cubic calcium gold nitride (Ca3AuN) (Pm-3m); r2SCAN; cell volume per atom: 22.2 Å³/atom; vs experiment: volume 22.42 Å³/atom (diffraction)
orthorhombic indium oxide hydroxide (Pmn2_1); r2SCAN; formation enthalpy: -1.57 eV atom⁻¹
orthorhombic calcium silicon nitride (Pna2_1); r2SCAN; magnetic moment: 0.00 Bohr magnetons per atom
monoclinic Li2GeTeO6 (C2); r2SCAN; formation enthalpy: -1.74 eV atom⁻¹
hexagonal titanium cobalt boride (TiCo3B2) (P6/mmm); PBE; crystallographic density Dx: 6.95 g cm⁻³; cohesive energy of the solid: 5.94 eV atom⁻¹; N(EF): 0.53 per eV per atom
triclinic sodium nickel oxide (Na4NiO4) (P-1); r2SCAN; crystallographic density Dx: 2.96 g cm⁻³; cohesive energy of the solid: 3.59 eV atom⁻¹
monoclinic potassium thallium aluminum oxide (KTlAl2O4) (P2_1); r2SCAN; cell volume per atom: 14.6 Å³/atom
Y2TiAl3 (R-3m); r2SCAN; largest site-resolved magnetic moment: 0.69 μB; saturation magnetisation μ_0M_s: 0.00 T; abs(P(EF)): 0.0 %; magnetic energy difference ΔE = E_other − EFM (lowest-energy other order): -22 meV per magnetic atom
orthorhombic Fe3As2P4 (Pnnm), compare: mixture; PBEsol; volume V from the PBE functional revised for solids (PBEsol): 13.07 Å³/atom; E_f (PBEsol): -0.545 eV atom⁻¹
tetragonal yttrium tetraboride (P4/mbm); r2SCAN; G-modulus: 149.1 GPa; modulus of elasticity in tension: 352 GPa; vs experiment: Young's modulus 350 GPa
monoclinic LuB3O6 (Cc); PBE; formation enthalpy: -2.61 eV atom⁻¹
Mn2MoN3 (P63/mmc); r2SCAN; largest site-resolved magnetic moment: 3.42 μB; magnetic energy difference ΔE = E_other − EFM (lowest-energy other order): -196.6 meV per magnetic atom
rhombohedral scandium uranium zirconium sulfide (Sc3UZrS5) (R3m); r²SCAN+rVV10 (remark: the magnetic order is undecided); magnetic moment: 0.25 Bohr magnetons per atom
hexagonal tungsten cobalt silicide (W2Co3Si) (P6_3/mmc); r2SCAN; formation enthalpy: -0.17 eV atom⁻¹
hexagonal Ti2Ta3SiC4 (P6_3/mmc); PBE; magnetic moment: 0.00 Bohr magnetons per atom
tetragonal sodium lanthanum copper telluride (NaLa2CuTe6) (P4/nmm); r2SCAN; crystallographic density Dx: 6.31 g cm⁻³; signed distance to the hull of all other phases (positive above): 17 meV per atom; cohesive energy of the solid: 3.81 eV atom⁻¹; N(EF): 0.30 per eV per atom
SrSn3Te4 (P4/mmm); r²SCAN+rVV10; magnetic moment: 0.00 Bohr magnetons per atom
Co2TeSe (Pmmn); r²SCAN+rVV10; formation enthalpy: -0.13 eV atom⁻¹
KCoO2 (Ima2); r²SCAN+U; formation enthalpy: -1.39 eV atom⁻¹
orthorhombic LiMnGe2O6 (Pmna); r²SCAN+U+rVV10; magnetic energy difference ΔE = E_other − EFM (lowest-energy other order): -2 meV per magnetic atom
rhombohedral Th2Co15Cu2 intermetallic (R-3m); r2SCAN; formation enthalpy: -0.05 eV atom⁻¹
monoclinic CsB3S5 (C2); PBE; formation enthalpy: -0.64 eV atom⁻¹
monoclinic Cs3NiGeO5 (Cm); r²SCAN+U; cell volume per atom: 25.3 Å³/atom
rhombohedral thallium iodate (R3m); r²SCANh; cell volume per atom: 18.6 Å³/atom